DFT results

formula  space group  case  functional  remark  result  experiment
inverse spinel Mg2SnO4  Imma  sheared by +1.5% between the [010] and [001] axes  PBE+D3  -  energy difference ΔE with respect to the unstrained lattice 0.790 meV/atom; tangential stress 1.392 GPa  -
MnFe3Pt2Pd2  Pmmm  -  PBEsol  -  mean density of states in a window of roughly ±0.2 eV centred on E_F 1.086 states/eV per atom; spin polarization around the Fermi energy -45.38 %; highest spin moment of any atom 3.202 Bohr magnetons  -
Li3Co2VO6  C2/m  -  PBEsol  -  a 14.70 Å; lattice parameter b 2.832 Å; lattice parameter c 4.980 Å; mass per unit volume 4.844 g/cm^3; average nearest-neighbor distance ⟨d_NN⟩ 1.962 Å; lattice parameter β (conventional cell) 109.2 degrees  -
YSi2NbO8  I-4  -3.6% biaxial strain in the (001) plane  SevenNet-l3i5 (machine-learned potential)  -  energy difference ΔE with respect to the unstrained lattice 32.46 meV/atom; avg. in-plane stress (+ = tension) -14.43 GPa  -
AlGaP2  P3m1  -  GLLB-SC  -  electron effective mass 0.33 mₑ  -
PbBi2Nb2O9  I4/mmm  at 4 GPa  PBE+D3(BJ)  -  calculated E_g 1.35 eV  PbBi2Nb2O9 (Aurivillius, Cmc21): band gap = 2.88 eV (undoped, single-phase)
Rh5Ni3  Cmm2  fixed Pt5Ni3 cell  PBE  -  magnetization M 0.42 Bohr magnetons per atom  -
SiC  Ama2  -  PBEsol  -  mass per unit volume 3.007 g/cm^3; average nearest-neighbor distance ⟨d_NN⟩ 1.715 Å; a 2.903 Å; lattice parameter b 9.027 Å; lattice parameter c 6.761 Å; ⟨d⟩ from the C site to its 4 NNs 1.815 Å  SiC (α (mainly 6H), P63mc): density = 3216 kg/m³ (ceramic, hot-pressed, Al-based sintering aid)
PbSiC2  P6_3mc  -  GW (G0W0 from PBE)  -  calculated E_g 1.13 eV  -
Ba2AlTaO6  P4/mmm  -  SevenNet-l3i5+D3(BJ) (machine-learned potential)  -  Hill shear modulus 101.8 GPa; Hill Young's modulus E_H 251.3 GPa; C11 305.6 GPa; C12 102.0 GPa; C13 103.2 GPa; C33 210.4 GPa  -
CaCu5-type ThNi5  -  biaxially strained by -0.75% in the (0001) plane  MACE-MPA-0 (machine-learned potential)  -  energy difference ΔE with respect to the unstrained lattice 1.414 meV/atom; avg. in-plane stress (+ = tension) -2.171 GPa  -
MgCd2CuO4  P3m1  -  PBE  -  average volume per atom 14.3 A^3/atom  -
TiNbN2  P-6m2  -  optB88-vdW  -  magnetization M 0.17 Bohr magnetons per atom  -
L12 FeNi3  -  -  MEAM (force field)  -  Hill shear modulus 94.71 GPa; Hill Young's modulus E_H 242.6 GPa; C11 287.1 GPa; C12 133.0 GPa; C44 108.7 GPa  C11 = 250.8 GPa (rectangular parallelepiped resonance), C12 = 153.8 GPa (rectangular parallelepiped resonance), C44 = 124 GPa (298 K)
CrBr2  P-3m1  -  PBE+D3(BJ)  -  magnetization M 1.33 Bohr magnetons per atom  -
PbSiGe2  P2  -  r2SCAN  -  calculated E_g 0.00 eV  -
CsCu2Br3  Cmcm  +1% axial strain in the [010] direction  r2SCAN  -  average volume per atom 29.5 A^3/atom  unstrained CsCu2Br3 (Cmcm): volume = 29.52 Å³/atom (diffraction)
In3P2As  P3m1  -  GFN1-xTB (tight binding)  -  average volume per atom 27.0 A^3/atom  -
SiTe2  P-3m1  fixed VTe2 cell  PBE+D3(BJ)  -  average nearest-neighbor distance ⟨d_NN⟩ 2.664 Å; ⟨d⟩ from the Si site to its 6 NNs 2.664 Å  -
SnSi3  P-4m2  -  PBE  -  mass per unit volume 3.527 g/cm^3; average nearest-neighbor distance ⟨d_NN⟩ 2.455 Å; a 4.062 Å; lattice parameter c 5.791 Å; ⟨d⟩ from the Sn site to its 4 NNs 2.582 Å  -
Ta4V3C7  R-3m  -  PBE  -  average volume per atom 10.3 A^3/atom  -
InGaAl4N6  Cm  -  PBE  -  ΔH_f -0.95 eV per atom  -
Zr2InC MAX phase  -  -3% [0001] uniaxial strain, lateral dimensions fixed  WC  -  mean density of states in a window of roughly ±0.2 eV centred on E_F 0.306 states/eV per atom  -
InGaS2  -  two-dimensional structure  PBE  without LO-TO splitting  maximum zone-center phonon frequency (no LO-TO splitting) 320 cm^-1  -